Calculated properties

Q: What does GFN1-xTB (tight binding) give for r-BN (R3m)?
A: The volume is 9.2 Å³ per atom.
Experimentally, BN (F-43m) has a volume of 5.91 Å³/atom (diffraction).

Task: estimate the PBEsol result for PbGe8Si3 (P3m1) (external pressure of 2 GPa) (remark: without LO-TO splitting).
Answer: highest zone-center phonon frequency 390 cm⁻¹

Q: What does HSE06 give for PdAu2In (Fm-3m)?
A: The lowest optical phonon at the zone centre (negative if imaginary) is 90.84 cm⁻¹.

Q: What does r2SCAN give for AlB2-type CrB2 (P6/mmm) (+1.5% biaxial strain in the (11-20) plane) (remark: without LO-TO splitting)?
A: The highest zone-center phonon frequency is 886 cm⁻¹.

Task: estimate the r2SCAN result for NaGaAs (C2/m).
Answer: lowest optical phonon at the zone centre (negative if imaginary) 84.69 cm⁻¹

Task: estimate the r2SCAN+D3(BJ) result for VS2 (R-3m) (under biaxial strain of +0.8% in the (0001) plane) (remark: without LO-TO splitting).
Answer: highest zone-center phonon frequency 420 cm⁻¹
In experiments on unstrained VS2 (P-3m1), the highest zone-centre phonon is 390 cm⁻¹ (powder, 5 K, far-infrared absorption in a CsI pellet).

Task: estimate the optB88-vdW result for CsCl2 (I4/mmm) ([100] axis strained uniaxially by -1%).
Answer: volume 37.2 Å³ per atom

Task: estimate the r2SCAN result for VAu4 (I4/mmm).
Answer: lowest optical phonon at the zone centre (negative if imaginary) 40.28 cm⁻¹

Task: estimate the PET-MAD-S 1.6 (machine-learned potential) result for MgK2ZnH5F (I4mm).
Answer: formation energy -0.74 eV per atom

Task: estimate the CHGNet 0.3.0 (machine-learned potential) result for Pb3SeTe2 (P-3m1) (remark: without LO-TO splitting).
Answer: highest zone-center phonon frequency 97 cm⁻¹

Task: estimate the HSE06 result for TlBiTe2 (R3m).
Answer: lattice constant a 4.484 Å, lattice constant c 24.80 Å, density 7.713 g/cm³ and mean distance to the nearest neighbour 3.202 Å
In experiments on TlBiTe2 (rhombohedral, R-3m), the density is 8.06 g/cm³ (experimental density).

Task: estimate the SCAN+rVV10 result for ordered WRu3Al1.5Ga0.5 (I4mm) (remark: doubtful: it includes the strain energy of another functional's geometry).
Answer: formation energy -0.54 eV per atom

Q: What does MACE-MPA-0 (machine-learned potential) give for Ca4Pt2FeNiN2 (I4/mmm)?
A: The bulk modulus is 87 GPa.

Q: What does PET-MAD-S 1.6 (machine-learned potential) give for Li3OI (Pm-3m)?
A: The bulk modulus is 48 GPa.

Task: estimate the HISS result for ordered ZnSn0.5Si0.5As2 (I-42m) (external pressure of 1.5 GPa).
Answer: volume 22.6 Å³ per atom

Q: What does r2SCAN give for VB (I41/amd)?
A: The formation energy is -0.91 eV per atom.
In the lab, VB (Cmcm) shows a formation enthalpy of -138.49 kJ/mol (298 K).

Q: What does vdW-DF3-opt1 give for Nb3In (P4/mmm) (remark: doubtful)?
A: The mean Fermi velocity is 3.213 10⁵ m/s.

Q: What does AM05 give for Na2HgBr4 (Cmmm) (remark: doubtful)?
A: The hole mass (harmonic mean over directions) is 1.683 m_e.

Q: What does PBEsol give for IrAl5 (Pmmm) (+1.6% biaxial strain in the (010) plane)?
A: The theoretical band gap is 0.00 eV.

Q: What does HLE16 give for In2Te5 (I4/m) (under biaxial strain of -1.5% in the (001) plane)?
A: The theoretical band gap is 1.46 eV.

Q: What does PBEsol give for RbBaSrO6I (R3) (with the lattice vectors of CsBaSrO6I)?
A: The static dielectric constant is 9.9.

Task: estimate the mTASK result for CdSbO2I (P21/m).
Answer: hole mass (harmonic mean over directions) 0.789 m_e

Q: What does PBEsol give for ordered Cd0.2Hg0.2Zn0.6S0.6Te0.4 (Cm)?
A: The lowest optical phonon at the zone centre (negative if imaginary) is 23.51 cm⁻¹.

Task: estimate the PBEsol result for BaGa3Sn (I4mm).
Answer: volume 24.2 Å³ per atom